DFT results

| formula | symmetry | functional | cell volume per atom [A^3/atom] | lab value |
|---|---|---|---|---|
| monoclinic Ge₂BiSbTe₅ | Cm | PET-OMat-S (machine-learned potential) | 33.3 | - |
| cubic spinel ZnIn₂S₄ | - | MACE-MPA-0 (machine-learned potential) | 22.0 | volume 21.21 Å³/atom (diffraction) |
| hexagonal Y₄Bi₂S₃ (yttrium bismuth sulfide) | P-6m2 | DFT (PBEsol) | 27.2 | - |
| rhombohedral Cd₄Hg₄Te₃SSe₄ | R3m | DFT (PBEsol) | 30.3 | - |
| tetragonal BNbS₄ | I4₁/amd | MACE-MPA-0 (machine-learned potential) | 17.8 | - |
| Mg3ZnO4 | C2/m | DFT (PBEsol) | 9.4 | - |
| TaSeTe | R3m | PBE+D3(BJ) | 23.3 | - |
| trigonal Ge₃SSeTe | P3m1 | DFT (PBEsol) | 22.4 | - |